| formula | symmetry | system | functional | remark | calculated minimum vertical band gap [eV] | experiment |
|---|---|---|---|---|---|---|
| MgCdTe2 | I-42d | - | PBE0 | - | 3.038 | - |
| CaCo2O4 | Pnma | +1% uniaxial strain along [100] | revTPSS | - | 0.807 | - |
| InGa3AlPAs4 | Cm | - | HSE06@PBE | - | 1.273 | - |
| zirconium titanate (ZrTiO4) | Pmma | - | GW (G₀W₀@PBE) | - | 3.808 | ZrTiO4 (alloy, Pbcn): band gap 3.65 eV (diffuse reflectance at room temperature) |
| YSc4AlN6 | C2 | - | DFT-HSE06 | - | 2.205 | - |
| bronze-phase titanium(IV) oxide | - | +3.6% strain along the [001] axis, no transverse cell relaxation | DFT-PBEsol | - | 2.829 | unstrained TiO2 (anatase, I41/amd): smallest direct gap 3.5 eV |
| titanium orthosilicate (TiSiO4) | Ima2 | - | DFT-PBE | - | 3.795 | - |
| SnPt2Se6 | - | nanosheet | DFT-r2SCAN | - | 1.584 | - |
| Y2Sc3AlN6 | Cm | - | DFT-HSE06 | - | 1.554 | - |
| gallium monoarsenide (GaAs) | - | - | DFT-PBEsol | - | 0.188 | band gap 1.4 eV (300 K) |
| orthorhombic perovskite barium metatitanate | - | +0.75% uniaxial strain parallel to [001] | DFT-PBEsol | - | 2.556 | unstrained BaTiO3 (P4mm): smallest direct gap 3.05 eV (298 K, optical absorption) |
| LaY3O6 | Cm | - | SCAN | - | 4.703 | - |
| Zn2ScAl3O8 | R-3m | - | mBJ | - | 5.522 | - |
| CsLaNb2O7 | P4/mmm | +2% uniaxial strain parallel to [100] | HSE06@PBE | - | 3.762 | - |
| RbCdBr3 | P63/mmc | - | PBE0 | - | 4.489 | - |
| W2MoO9 | Cmmm | - | DFT-PBE | - | 1.015 | - |
| tripotassium arsenide (K3As) | P63/mmc | - | DFT (LDA) | doubtful: the gap is so narrow that the bands may be crossed or inverted | 0.258 | - |
| ZrTi2S6 | P-3m1 | in the ZrSn2S6 lattice | PBE+rVV10L | - | 0.320 | - |
| Pb2HfZrO6 | P4mm | biaxially strained by -1% in the (100) plane | DFT-PBEsol | - | 2.503 | - |
| In2SeS | - | sheet | SCAN | - | 2.137 | - |
| GaBAs2 | R3m | - | HSE06@PBE | - | 0.889 | - |
| BaSrZr2O6 | P4/mmm | - | RPBE | - | 3.594 | - |
| La2Hf2O5Se2 | I4/mmm | at 4 GPa | PBE0 | - | 3.374 | - |
| GaB3N2As2 | Pmm2 | at 4 GPa | HSEsol | - | 1.440 | - |